Simulation summary

double perovskite barium manganese tungstate; TASK (remark: not the ground state); computed E$_{gap}$: 1.66 eV
orthorhombic Ag$_{2}$CdPbSe$_{2}$Te$_{2}$ [Fmm2]; PBEsol; computed E$_{gap}$: 0.00 eV
Y4Se3O4 [Amm2]; HSE06 (remark: doubtful: the k-mesh, or the interpolation on it, may be too coarse); computed E$_{gap}$: 1.82 eV
monoclinic In$_{2}$GaAlP$_{4}$ [Cm], (100)-plane biaxial strain: -1.2%; evGW0@PBEsol; computed E$_{gap}$: 1.79 eV; vs expt.: unstrained Al0.25Ga0.25In0.5P (alloy, F-43m): band gap = 2.25 eV (disordered alloy, at direct-indirect crossover composition)
In2P2S2Te5Se [P1], -0.5% uniaxial strain along [010]; HSE06; computed E$_{gap}$: 1.42 eV
alpha-Sn, (001)-plane biaxial strain: -1.2%; PBEsol; computed E$_{gap}$: 0.00 eV; vs expt.: unstrained Sn (α, Fd-3m): band gap = 0.0 eV (300 K)
trigonal InAl$_{2}$N$_{3}$ [P3m1], (10$\bar{1}$0)-plane biaxial strain: +2.25%; HISS; computed E$_{gap}$: 2.58 eV
CsCl-type TiRu, ε_[111] = -1.5%, uniaxial; r2SCAN; computed E$_{gap}$: 0.00 eV; vs expt.: unstrained TiRu (B2, Pm-3m): band gap = 0 eV (a metal, no gap)
tetragonal Pt$_{6}$InGe [P4/mmm]; HSE06; computed E$_{gap}$: 0.00 eV
monoclinic Pd$_{5}$Sn [C2/m]; HSE06; computed E$_{gap}$: 0.00 eV
orthorhombic AlGaO$_{3}$ [Cmc2$_{1}$]; SCAN+rVV10; computed E$_{gap}$: 3.69 eV; vs expt.: AlGaO3 (alloy, R-3c): band gap = 6.45 eV (film, XPS energy-loss onset)
tetragonal MoAg$_{2}$Cu [I4/mmm]; optB86b-vdW; computed E$_{gap}$: 0.00 eV